Calculated properties

1. 3C-silver: LDA lattice constant a 4.003 Å; vs experiment: a = 4.086 Å (fcc, 298 K)
2. Sr$_3$CrN$_3$ (0001) surface (P6$_3$/m), thickness t = 13.1 Å: GGA-PBE (remark: doubtful) mean distance to the nearest neighbour 2.120 Å, distance between the film's outermost nuclei 10.46 Å, shortest distance between two atoms 1.725 Å
3. Cr3Si-type Nb$_3$Sb: rSCAN volume 18.6 Å³ per atom; vs experiment: volume 18.19 Å³/atom (diffraction)
4. Zr2Rh2BiSb (R3m), (11-20) surface, 9.0 Å film: revPBE (remark: doubtful: it includes the strain energy of another functional's geometry) surface energy 1.30 J/m²
5. trigonal antimony triiodide: PET-MAD-S 1.6+D3(BJ) (machine-learned potential) formation energy -0.65 eV per atom; vs experiment: formation enthalpy -23 kcal/mol (BiI3 type, 298 K)
6. CoAl$_2$ (001) surface (I4/mmm), thickness t = 8.3 Å: EAM (force field) surface energy 1.16 J/m²
7. PtTe2 (P-3m1), (10-10) surface, 14.0 Å film: PBE+D3(BJ)-ATM density of states within about 0.2 eV of the Fermi level 0.387 states/eV per atom
8. wurtzite aluminum phosphide, neutral antisite Al on the P sublattice, 36-atom simulation cell, P-rich chemical potentials: GGA-PBEsol (remark: doubtful) formation energy 5.43 eV
9. low cristobalite (silica), (001) slab, thickness t = 5.3 Å: SevenNet-l3i5 (machine-learned potential) surface energy 1.92 J/m²; vs experiment: SiO2 (amorphous): mean surface energy 0.27 J/m² (surface enthalpy)
10. NaLiTaNbO$_6$ (R3): optB88-vdW hole mass (harmonic mean over directions) 2.453 m_e
11. CdI2-type magnesium bromide (P$\bar{3}$m1), 2D sheet, 4 layers thick: LDA (VWN) calculated band gap 4.23 eV; vs experiment: bulk MgBr2 (P-3m1): band gap 8.2 eV
12. nantokite (copper(I) chloride), (110) slab, thickness t = 7.5 Å: GGA-PBEsol electron affinity 3.88 eV